Calculated properties

Calculations on monoclinic Cd3SSe2 [Cc] with HISS yield a theoretical minimum direct band gap of 2.047 eV.

Calculations on the (010) surface of In2Al3As5 [Cm] (8.3 Å film) with HSE yield a theoretical minimum direct band gap of 2.026 eV.

With HSE, we obtain for TlHF2 [I4/mcm] a theoretical minimum direct band gap of 4.838 eV.

With HISS+SOC, we obtain for a sheet of TiSe2 [R-3m] (1 layer) (remark: doubtful) a theoretical minimum direct band gap of 0.672 eV. In experiments on TiSe2 (P-3c1), the band gap is 0.09 eV (film, 3 layers, 10 K, ARPES).

With HISS, we obtain for monoclinic InGa2Al2Sb5 [Cm] a theoretical minimum direct band gap of 1.486 eV and a hole effective mass (harmonic mean over directions) of 0.145 m_e.

Calculations on an isolated sheet of monoclinic HBiSe2O6 [Cc] (2 ML) with SCAN yield a theoretical minimum direct band gap of 3.861 eV.

Calculations on monoclinic YScTe3(010) [P21/m] (d_slab = 4.2 Å) with r²SCAN yield a theoretical minimum direct band gap of 1.580 eV.

Calculations on the (110) surface of MgCd2Te3 [Cmc21] (4.5 Å film) with HSE yield a theoretical minimum direct band gap of 3.291 eV.